Q: What does DFT (PBE) give for a neutral hafnium vacancy (next to 6 Hf, 2 Y and 4 Zr) in YHf₂Zr (space group Pmm2, no. 25) (32-atom host supercell)?
A: The electronic density of states near the Fermi level (within about 0.4 eV) is 1.127 states/eV per atom.

Task: estimate the DFT (PBE) result for a neutral germanium vacancy in beta-germanium(IV) nitride (28-atom host supercell).
Answer: M_tot per cell 4.001 Bohr magnetons and maximum local spin moment 0.642 Bohr magnetons

Task: estimate the DFT (PBE) result for Cl substituting for S (next to 1 Mg and 3 Zn) in MgZn4S3Se2 (space group R3m) (11.1% Cl).
Answer: a 4.018 Å, length of lattice vector c 48.83 Å, average distance from the dopant site to its 4 nearest neighbors 2.673 Å and lattice volume change on a per-atom basis 2.925 %

Task: estimate the DFT (PBE) result for Na3TaNb2O9 (space group Amm2).
Answer: ΔE_f -2.6 eV atom⁻¹

Task: estimate the DFT (PBE) result for the (0001) beta-tin(IV) nitride surface (8.6 Å thick layer).
Answer: CBM depth below vacuum 5.5 eV

Q: What does PET-MAD-S 1.6 (machine-learned potential) give for gallite (copper gallium disulfide)?
A: The ΔE_f is -0.7 eV atom⁻¹.

Task: estimate the PET-OMAD-S (machine-learned potential) result for SnGe3 (space group P-4m2).
Answer: modulus of rigidity (Hill average) 28.58 GPa, polycrystalline Young's modulus (Hill) 73.05 GPa, mixing energy relative to Ge and Sn in the Fd3̄m structure 39.25 meV atom⁻¹, VRH Poisson's ratio 0.278, longitudinal wave velocity of the polycrystalline aggregate 4.130 km/s and transverse wave speed c_T in a polycrystalline solid 2.290 km/s

Q: What does PET-OMAD-S (machine-learned potential) give for the (100) SnSi₂CGe₂ surface (space group Imm2, no. 44) (3.8 Å thick layer)?
A: The specific surface energy is 1.0 J/m².

Task: estimate the DFT (PBEsol) result for a neutral gold vacancy in AuBeSb (space group Cmc2₁, no. 36) (24-atom host supercell).
Answer: electronic density of states near the Fermi level (within about 0.4 eV) 0.151 states/eV per atom

Q: What does MACE-MPA-0 (machine-learned potential) give for K2Al2ZrO6 (space group R-3m) (remark: doubtful: the cell is unstable against strain in DFT)?
A: The elastic modulus C11 is 181.9 GPa, the elastic modulus C12 is 71.44 GPa, the elastic modulus C13 is 15.28 GPa, the elastic modulus C33 is 62.42 GPa and the elastic modulus C44 is -14.92 GPa.

Q: What does DFT (r2SCAN) give for a nitrogen-for-oxygen substitution (site 2 of 4) in SrPbTi₂O₆ (space group Pmm2, no. 25) (N doping level: 8.33%)?
A: The a is 3.939 Å, the cell length b is 7.894 Å, the length of lattice vector c is 3.981 Å, the average distance from the dopant site to its 2 nearest neighbors is 2.032 Å and the lattice volume change on a per-atom basis is 0.455 %.

Q: What does PBE+D3(BJ) give for ZnWO₄ (zinc tungstate) (space group C2/c, no. 15)?
A: The volume per atom is 12 Å³/atom.
Measurements on ZnWO4 (P2/c) find a volume of 11.03 Å³/atom (diffraction).